DFT results

In experiments on unstrained SrRuO3 (orthorhombic distorted perovskite (GdFeO3 type), Pnma), the saturation moment per atom is 0.28 μB (high-field magnetization). Within DFT-PBEsol, tetragonal monostrontium ruthenate (I4/mcm) (biaxially strained by -0.5% in the (110) plane) is found to have a magnetic moment of 0.3 μB/atom.
Within vdW-DF-cx, TiAu2 (I4/mmm) is found to have a magnetic moment of 0.1 μB/atom.
Within DFT-HSE06, K2CuF2Br2 (C2/m) is found to have a magnetic moment of 0.1 μB/atom.
Within DFT-PBEsol, BaMnAs (P4/nmm) is found to have a magnetic moment of 0.6 μB/atom.
As measured, HfCo3 (C15, Fd-3m) has a saturation moment per atom of 0.09 μB. Within DFT-PBEsol, HfCo3 (Pm-3m) is found to have a magnetic moment of 0.7 μB/atom.
Within DFT (LDA), FeCd2Ag (P4/mmm) (biaxially strained by +3% in the (001) plane) is found to have a magnetic moment of 0.6 μB/atom.
When unstrained Fe3Al (Fm-3m) is measured, the saturation moment per atom is 1.3 μB. Within WC, Fe3Al (Fm-3m) (-1% biaxial strain in the (001) plane) is found to have a magnetic moment of 1.5 μB/atom.
Within DFT-HSE06, Sc3CoPd2 (P4/mmm) is found to have a magnetic moment of 0.2 μB/atom.